monoclinic Cl1 H1 K1 Na1 O1 in Pm
functional: r²SCAN+D3(BJ)
remark: doubtful: it includes the strain energy of another functional's geometry
E$_{form}$: -1.77 eV atom⁻¹

Pb2LaNbO6 in I4/m
functional: vdW-DF
harmonic average of the effective mass of holes over crystal directions: 0.690 m₀

tetragonal Ca1 S3 Sn2 in I4/mmm, under uniaxial strain of +0.5% in the [100] direction
functional: vdW-DF3-opt2
strain energy per atom: 0.116 meV atom⁻¹
σ (uniaxial, tension positive): 0.372 GPa

tetragonal Ag4 Rh1 in I4/m, under uniaxial strain of +2.4% in the [001] direction
functional: GGA-PBEsol
mean atomic volume: 16.0 Å^3/atom

double perovskite Ba$_2$FeWO$_6$ in Fm$\bar{3}$m
functional: PET-OMat-S (machine-learned potential)
mean atomic volume: 14.2 Å^3/atom
measured: volume 13.46 Å³/atom (diffraction)

orthorhombic Ca1 Fe2 Ir2 Si4 Sr1 in C222
functional: GGA-PBEsol
bulk elastic modulus: 121 GPa

orthorhombic Au2 Fr2 S1 Se1 in Amm2
functional: PET-MAD-S 1.6 (machine-learned potential)
remark: doubtful: it relaxed to a cell whose proportions differ from the given one's by over 8%
mixing energy relative to FrAuSe and FrAuS in the Cmcm structure: 1.232 meV atom⁻¹

monoclinic Ba1 In2 Se3 Te1 in C2, biaxially strained by -1% in the (100) plane
functional: r2SCAN meta-GGA
strain energy per atom: 0.984 meV atom⁻¹
avg. in-plane stress (+ = tension): -0.473 GPa